Computed values

Calculations on Sc2Ag3 intermetallic (space group I4/mmm) with r²SCAN yield a transport spin polarization (negative if minority spins dominate) of 0.00 %, a min. plasma freq. over all directions of 4.09 eV, a largest principal plasma frequency of 4.30 eV, a ρλ of 13.3 10⁻¹⁶ Ω m², a resistivity × electron MFP, best axis of 13.3 10⁻¹⁶ Ω m² and a resistivity–mean free path product along the least favorable axis of 13.4 10⁻¹⁶ Ω m².

With r²SCAN, we obtain for NdFe6Ga6 intermetallic (space group Immm) (remark: 4f moments left out) a net spin moment of 1.03 Bohr magnetons per atom.

Calculations on AlBaSi5O2N7 (space group P1) with Meep, on r²SCAN with the gap of HSE06 yield a polarization extinction ratio (PER) of the wire grid at 193 nm of 10.8 dB and a WGP transmission T (λ = 193 nm) of 49 %.

Calculations on ZnCu2GeTe2Se2 (space group C2) with r²SCAN+rVV10 yield a net spin moment of 0.00 Bohr magnetons per atom.

Calculations on ScKGe2O6 (space group C2/c) with r²SCAN yield a r2SCAN Boltzmann-transport lattice thermal conductivity κ_l along the best-conducting direction at room temperature of 6.16 W/(m·K).

With r²SCAN, we obtain for Sc5HfN5 (scandium hafnium nitride) (space group C2/m) an electrical resistivity due to phonon scattering at room temperature in the direction of highest conductivity, calculated with r²SCAN of 18.36 micro-ohm cm.

With r²SCAN+rVV10, we obtain for 2H-SnS2 (space group P-3m1) a volume per atom of 23.1 Å³ per atom.

With r²SCAN+rVV10, we obtain for CaY3Se4 (space group I4/mmm) an optical transmission window width above the lowest-energy plasmon of 0.08 eV, a hyperbolic bandwidth of 0.06 eV, a CIELAB chroma of 70, a CIELAB lightness of 69, a CIELAB a* of 22 and a color coordinate b* of 66.

With a fit to the RPA's screening (on r²SCAN's bands), we obtain for monoclinic MoY2O6 an inverse screening radius of 1.43 Å⁻¹.

With G0W0 with spin-orbit coupling, we obtain for SrO2 (strontium oxide) (space group Immm) a computed energy band gap of 5.61 eV.

Calculations on La2InN (lanthanum indium nitride) (space group Cmcm) with HSE06 yield a Λ_50 at room temperature (phonon BTE, HSE06) of 10.7 nm and a four-phonon scattering fraction for heat-carrying phonons at room temperature (BTE, HSE06) of 12.1 %.

With Boltzmann equation in r²SCAN, with Hf's mass set to 91.2, we obtain for Mg2HfO4 (magnesium hafnium oxide) (space group C2/m) (temperature: 300, mass of: Hf, mass: 91.2) an average lattice thermal conductivity at room temperature (BTE, r2SCAN) with the atomic mass of one element changed of 14.65 W/(m·K), a maximum directional κ_L at room temperature from the r2SCAN phonon Boltzmann transport equation with one element's mass modified of 18.91 W/(m·K), a lowest directional κ_L at room temperature (r2SCAN, phonon BTE, mass of one element altered) of 9.57 W/(m·K), a r2SCAN-BTE phonon thermal conductivity anisotropy factor (highest/lowest direction) at room temperature after changing the atomic mass of one element of 1.98, a mean phonon thermal conductivity of the isotopically pure crystal at room temperature from the Boltzmann transport equation in r2SCAN, with the mass of one element altered of 14.76 W/(m·K) and a mean relative phonon linewidth at room temperature (BTE, r2SCAN, one element's mass changed) of 1.95 %.

Calculations on rock-salt NdSe (space group Fm-3m) with PBEsol yield a lowest principal resistivity ρ_min at room temperature (phonon scattering only) of 24.72 micro-ohm cm, a resistivity anisotropy ρ_max/ρ_min of 1.00, a ρ_ph(77 K) from Ziman's resistivity formula of 5.21 micro-ohm cm, a temperature coefficient of the phonon-limited resistivity at room temperature of 0.344 % per K, a τ_Drude(300 K) of 4.8 fs and a DFT-PBEsol intraband plasma frequency of 6.44 eV.

With r²SCAN, we obtain for Al4CdAs4S (space group Cm) a formation energy from the elements of -0.62 eV/atom.

Calculations on alpha-WSnO4 with r²SCAN+rVV10 yield a modulus of rigidity (G) of 40 GPa and a modulus of elasticity in tension of 105 GPa.

With r²SCAN, we obtain for Au4Tl2Sb (gold thallium antimonide) (space group P-1) a net spin moment of 0.00 Bohr magnetons per atom.

In experiments on BaY2F8 (C2/m), the thermal conductivity is 3.5 W/(m K) (monoclinic, 300 K). Calculations on BaY2F8 (space group C2/m) with r²SCAN yield a κ_lat along the a axis at room temperature from the phonon Boltzmann equation in r2SCAN of 2.98 W/(m·K), a r2SCAN lattice thermal conductivity κ_L in the b direction at room temperature from the phonon Boltzmann equation of 2.49 W/(m·K), a lattice thermal conductivity along the c axis at room temperature (BTE, r2SCAN) of 3.20 W/(m·K), a r2SCAN BTE mean free path Λ_50 at 50% thermal conductivity accumulation at room temperature of 9.0 nm, an isotopically pure average lattice thermal conductivity at room temperature (r2SCAN, BTE) of 2.85 W/(m·K) and a τ_4ph⁻¹/τ_tot⁻¹ for heat-carrying modes (r2SCAN-BTE, T = 300 K) of 9.0 %.

With r²SCAN, we obtain for CdBeO2 (cadmium beryllium oxide) (space group I-42d) a κ_lat along the a axis at room temperature from the phonon Boltzmann equation in r2SCAN of 9.13 W/(m·K), a r2SCAN lattice thermal conductivity κ_L in the b direction at room temperature from the phonon Boltzmann equation of 9.13 W/(m·K), a lattice thermal conductivity along the c axis at room temperature (BTE, r2SCAN) of 8.26 W/(m·K), a r2SCAN BTE mean free path Λ_50 at 50% thermal conductivity accumulation at room temperature of 67.3 nm, an isotopically pure average lattice thermal conductivity at room temperature (r2SCAN, BTE) of 9.05 W/(m·K) and a τ_4ph⁻¹/τ_tot⁻¹ for heat-carrying modes (r2SCAN-BTE, T = 300 K) of 7.0 %.

With r²SCAN, we obtain for Sc5Tl4 intermetallic (space group P63/mcm) a formation energy from the elements of -0.37 eV/atom.

When BaSe3 (P-421m) is measured, the thermal conductivity is 1.07 W/(m K) (polycrystal, 295 K, total thermal conductivity of a semiconductor). With Boltzmann equation in PBEsol, we obtain for BaSe3 (barium selenide) (space group P-421m) (temperature: 300, grain: 20) a mean κ_L at room temperature (BTE, PBEsol) of 1.12 W/(m·K), a PBEsol Boltzmann-transport lattice thermal conductivity κ_l along the lowest-κ direction at room temperature of 1.12 W/(m·K), a lattice thermal conductivity anisotropy κ_max/κ_min at room temperature (PBEsol, BTE) of 1.00, an average fractional linewidth Γ/ω at room temperature from the phonon BTE with PBEsol force constants of 3.26 %, a relative contribution of phonon coherences to the lattice thermal conductivity at room temperature (BTE, PBEsol) of 8.83 % and an average lattice thermal conductivity for a grain size of 20 nm at room temperature (BTE, PBEsol) of 0.67 W/(m·K).

With r²SCAN, we obtain for the (010) surface of ZnZrNb2O8 (space group C2/c) a surface formation energy of 0.62 J m⁻².

Calculations on TiRb2Cl4F2 (space group C2/m) with r²SCANh yield a total (electronic + ionic) dielectric constant of 5.9.

With r²SCANh, of the electrons alone, at long wavelengths, we obtain for TbCuTe2 (terbium copper telluride) (space group P3m1) a Δn of 0.058 and a refractive index of 3.114.

With r²SCAN with independent particles and HSE06's gap, we obtain for orthorhombic HfCaO3 (gap: HSE06, wavelength: 589, thickness: 500) a polarization anisotropy of the absorption onset of 0.13 eV, a linear absorption coefficient at a wavelength of 589 nm of 0.00 per μm, a theoretical maximum solar cell efficiency for a film 500 nm thick of 0.0 %, an independent-particle electronic dielectric constant of 3.82 and an Abbe coefficient of 45.3.

Calculations on HfTi4N4 (hafnium titanium nitride) (space group C2/m) with r²SCAN yield a net spin moment of 0.00 Bohr magnetons per atom.

Calculations on La2WN3 (lanthanum tungsten nitride) (space group Immm) with r²SCAN yield a r2SCAN BTE mean free path Λ_50 at 50% thermal conductivity accumulation at room temperature of 13.6 nm and a τ_4ph⁻¹/τ_tot⁻¹ for heat-carrying modes (r2SCAN-BTE, T = 300 K) of 6.0 %.

Calculations on the (11-22) surface of Zr2Fe3Ge (zirconium iron germanide) (space group P63/mmc) with r²SCAN yield a surface formation energy of 2.17 J m⁻².

Calculations on Y3GaTe2 (yttrium gallium telluride) (space group C2/m) with r²SCAN yield a modulus of rigidity (G) of 35 GPa and a modulus of elasticity in tension of 88 GPa.

With r²SCAN+rVV10, we obtain for Sc3InS6 (space group R3) a formation energy from the elements of -1.81 eV/atom.

With Boltzmann equation in the hybrid HSE06, with Al's mass set to 114.8, we obtain for Al2WO6 (space group P42/mnm) (temperature: 300, grain: 20, mass of: Al, mass: 114.8) an average lattice thermal conductivity at room temperature from the Boltzmann transport equation (HSE06, mass of one element changed) of 12.64 W/(m·K), a maximum directional κ_lat at room temperature from the phonon BTE with HSE06 force constants and an artificial mass for one element of 12.92 W/(m·K), a lattice thermal conductivity along the least conductive direction at room temperature (BTE, HSE06, atomic mass of one element changed) of 12.10 W/(m·K), a ratio of maximum to minimum directional lattice thermal conductivity at room temperature from the Boltzmann transport equation with HSE06 and a modified atomic mass for one element of 1.07, a HSE06-BTE mean phonon thermal conductivity κ_ph at room temperature with no isotope disorder and the mass of one element substituted of 12.68 W/(m·K) and a mean relative phonon linewidth at room temperature (BTE, HSE06, one element's mass changed) of 1.98 %.

Calculations on Hf4N (hafnium nitride) (space group Pm-3m) with r²SCAN yield a modulus of rigidity (G) of 85 GPa and a modulus of elasticity in tension of 216 GPa.

Calculations on Li2Sn2Se3 (lithium tin selenide) (space group C2/c) (temperature: 300) with HSE06 yield a HSE06 lattice thermal conductivity κ_lat in the c direction at room temperature from the phonon Boltzmann equation of 0.92 W/(m·K).